Calculated properties

## TiNbC2 (R3m, no. 160), using the TiCrC2 cell parameters
SevenNet-0 (machine-learned potential) results
remark: without LO-TO splitting
highest Γ-point phonon frequency: 802 cm^-1

## GaAl3As2PSb (Pm, no. 6), biaxially strained by -1% in the (001) plane
r²SCAN results
remark: without LO-TO splitting
highest Γ-point phonon frequency: 413 cm^-1

## MoSi2-type Cr2Al, uniaxial [100] strain of -2%
r²SCAN results
remark: without LO-TO splitting
highest Γ-point phonon frequency: 408 cm^-1

## Ir2Al2Ge (P-3m1)
HSE06 results
remark: without LO-TO splitting
highest Γ-point phonon frequency: 364 cm^-1

## BBr3 (P63/m, no. 176)
r2SCAN+D3(BJ) results
remark: without LO-TO splitting
highest Γ-point phonon frequency: 792 cm^-1

## CoNi2 (I4/mmm), +1% biaxial strain in the (001) plane
EAM (force field) results
remark: without LO-TO splitting
highest Γ-point phonon frequency: 263 cm^-1

## Cd5S3Te2 (I-4m2, no. 119)
Stillinger-Weber (force field) results
remark: without LO-TO splitting
highest Γ-point phonon frequency: 374 cm^-1

## ScBiS3 (R3c, no. 161), +1.6% uniaxial deformation along [1-100], cell otherwise fixed
PET-OMAD-S (machine-learned potential) results
remark: without LO-TO splitting
highest Γ-point phonon frequency: 324 cm^-1

## CuPS3 (P42/mnm, no. 136), +3.6% uniaxial deformation along [001], cell otherwise fixed
r²SCAN results
remark: without LO-TO splitting
highest Γ-point phonon frequency: 560 cm^-1

## AuHg2AlS4 (I-42m, no. 121)
HSE06 results
remark: without LO-TO splitting
highest Γ-point phonon frequency: 416 cm^-1

## ScNiCuZn (F-43m, no. 216)
GGA-PBEsol results
remark: without LO-TO splitting
highest Γ-point phonon frequency: 267 cm^-1

## CSbO3 (R-3m, no. 166)
HSE06+D3 results
remark: without LO-TO splitting
highest Γ-point phonon frequency: 1560 cm^-1

## Pd2GeSi (Pmc21, no. 26)
MACE-MPA-0 (machine-learned potential) results
remark: without LO-TO splitting
highest Γ-point phonon frequency: 298 cm^-1

## ScGa4N5 (I4/m, no. 87)
GFN1-xTB (tight binding) results
remark: without LO-TO splitting
highest Γ-point phonon frequency: 431 cm^-1

## BaSn2O3 (C2/c, no. 15)
r²SCAN results
remark: without LO-TO splitting
highest Γ-point phonon frequency: 636 cm^-1

## HgAl2 (Fm-3m, no. 225), using the AuAl2 cell parameters
SOGGA results
remark: without LO-TO splitting
highest Γ-point phonon frequency: 290 cm^-1

## CdZn4S3Se2 (R3m, no. 160)
PET-OMAD-S (machine-learned potential) results
remark: without LO-TO splitting
highest Γ-point phonon frequency: 329 cm^-1

## K3NaMoWO8 (P3m1, no. 156), +1% uniaxial deformation along [11-20], cell otherwise fixed
r²SCAN results
remark: without LO-TO splitting
highest Γ-point phonon frequency: 957 cm^-1

## Hf2Au3 (P4/nmm, no. 129), using the Ti2Au3 cell parameters
MACE-MPA-0 (machine-learned potential) results
remark: without LO-TO splitting
highest Γ-point phonon frequency: 178 cm^-1

## HfHgSe2 (P3m1, no. 156)
PET-OMat-S (machine-learned potential) results
remark: without LO-TO splitting
highest Γ-point phonon frequency: 217 cm^-1

## trigonal silver fulminate (AgNCO), under an applied pressure of 12 GPa
GGA-PBEsol results
remark: without LO-TO splitting
highest Γ-point phonon frequency: 2203 cm^-1

## IrZnGa (P-62m)
GGA-PBEsol results
remark: without LO-TO splitting
highest Γ-point phonon frequency: 248 cm^-1

## NiGaSn (F-43m, no. 216)
N12 results
remark: without LO-TO splitting
highest Γ-point phonon frequency: 203 cm^-1

## NiAu2CuSn2 (Immm, no. 71), +2.25% uniaxial deformation along [001], cell otherwise fixed
GGA-PBEsol results
remark: without LO-TO splitting
highest Γ-point phonon frequency: 182 cm^-1

## TaNb2Pd3 (P4/mmm, no. 123)
MACE-MPA-0 (machine-learned potential) results
remark: without LO-TO splitting
highest Γ-point phonon frequency: 195 cm^-1

## Na2CoO2 (R-3m)
r²SCAN results
remark: without LO-TO splitting
highest Γ-point phonon frequency: 471 cm^-1

## MgHgSe2 (P-4m2, no. 115)
HSE06 results
remark: without LO-TO splitting
highest Γ-point phonon frequency: 276 cm^-1

## Sn2HfSiO8 (Cmmm)
GGA-PBEsol results
remark: without LO-TO splitting
highest Γ-point phonon frequency: 796 cm^-1

## LaNi2In (R-3m, no. 166)
HSE06 results
remark: without LO-TO splitting
highest Γ-point phonon frequency: 206 cm^-1

## ZnO, +2.4% biaxial strain parallel to (10-10), zero out-of-plane strain
GGA-PBEsol results
remark: without LO-TO splitting
highest Γ-point phonon frequency: 497 cm^-1
lab value: unstrained ZnO (P63mc): highest zone-centre phonon = 551.7 cm⁻¹ (single crystal, 10 K, inelastic neutron scattering)

## wolframite InTaO4 (P2/c), +6.75% shear strain between [100] and [010]
r²SCAN results
remark: without LO-TO splitting
highest Γ-point phonon frequency: 829 cm^-1
lab value: unstrained InTaO4 (P2/c): highest zone-centre phonon = 829 cm⁻¹ (powder, Raman scattering)

## NbRuIrCo (Pmmm, no. 47), +1.6% biaxial strain parallel to (001), zero out-of-plane strain
HSE06 results
remark: without LO-TO splitting
highest Γ-point phonon frequency: 214 cm^-1